At the r2SCAN+rVV10 level, Rb2MgBr4 (I4/mmm) shows a theoretical band gap of 4.54 eV.

At the DFT (r2SCAN) level, NaCu3Re4O12 (Im-3, cubic) shows a theoretical band gap of 0.00 eV.

According to DFT (r2SCAN), Ca2Ge3 (P21/m, monoclinic) has a theoretical band gap of 0.00 eV.

According to DFT (r2SCAN), Zn5O4S (Cmc21, orthorhombic) has a theoretical band gap of 1.51 eV.

According to GW (G0W0@r2SCAN), LiTlMg2Zn4S8 (P-42m, tetragonal) (start: r²SCAN) has a theoretical band gap of 3.23 eV.

At the hybrid DFT (HSE06) level, TiTa2O7 (P-1) shows a theoretical band gap of 4.02 eV.

According to HSE06 with spin-orbit coupling, ordered KTa0.5Nb0.5O2 (Pmma, orthorhombic) has a theoretical band gap of 2.06 eV.

According to hybrid DFT (HSE06), Ba3SnIr2O9 (P63/mmc, hexagonal) has a theoretical band gap of 1.40 eV.

According to HSEsol, Ag4CuCd7In4Se15I (P1, triclinic) has a theoretical band gap of 0.94 eV.

According to DFT (r2SCAN), Fe5Al6 (Immm, orthorhombic) has a theoretical band gap of 0.00 eV.

At the hybrid DFT (HSE06) level, PbSnGe2Se4 (Pm, monoclinic) shows a theoretical band gap of 1.22 eV.

According to DD-r2SCANH with spin-orbit coupling, CdZnBeSe3 (C2221) has a theoretical band gap of 3.03 eV.

According to DFT (r2SCAN), half-Heusler NiZnSb has a theoretical band gap of 0.00 eV.

At the hybrid DFT (HSE06) level, Ba8Sr7Ca8EuMo8O48 (P1) shows a theoretical band gap of 0.76 eV.

At the hybrid DFT (HSE06) level, Bi2O3 (Pa-3) shows a theoretical band gap of 4.02 eV. In experiments on Bi2O3 (phase not stated), the band gap is 2.8 eV (n-type electrode).

According to hybrid DFT (HSE06), wolframite-type gallium tantalate (P2/c, monoclinic) has a theoretical band gap of 5.17 eV. Experiment gives it a band gap of 4.61 eV (powder, diffuse reflectance).